Computed values

With PBEsol, we obtain for trigonal YbZn₂P₂ (P3̄m1, no. 164) (remark: doubtful) a lattice parameter c of 6.498 angstrom. Experimentally, it has a = 4.035, c = 6.744 Å (diffraction).

Calculations on rhombohedral tin(IV) selenide (R3̄m, no. 166) (uniaxially strained by +3% along [112̄0]) with HSE06+D3 yield a lattice parameter c of 19.28 angstrom, a theoretical density of 5.557 g cm⁻³, a mean NN distance of 2.676 angstrom, a shortest Se–neighbor distance in the first coordination shell of 2.676 angstrom, a distance from Se to its farthest first-shell neighbor of 2.727 angstrom and an average strain perpendicular to the loading direction of -0.802 %. When unstrained SnSe2 (trigonal, P-3m1) is measured, the density is 6.01 g/cm³.

With r2SCAN, we obtain for tetragonal Pt₅Ag (P4/mmm, no. 123) (+0.8% (100) biaxial strain) a lattice parameter c of 12.19 angstrom, a theoretical density of 19.09 g cm⁻³, a mean NN distance of 2.759 angstrom, a shortest Pt–neighbor distance in the first coordination shell of 2.759 angstrom, a distance from Pt to its farthest first-shell neighbor of 2.902 angstrom and a strain component in the direction normal to (100) of -0.767 %.

With PBEsol, we obtain for rhombohedral Mn₂Ni₃ (R3̄m, no. 166) (-3.6% (101̄0) biaxial strain) a lattice parameter c of 28.96 angstrom, a theoretical density of 9.592 g cm⁻³, a mean NN distance of 2.347 angstrom, a shortest Mn–neighbor distance in the first coordination shell of 2.338 angstrom, a distance from Mn to its farthest first-shell neighbor of 2.478 angstrom and a strain component in the direction normal to (101̄0) of 3.206 %.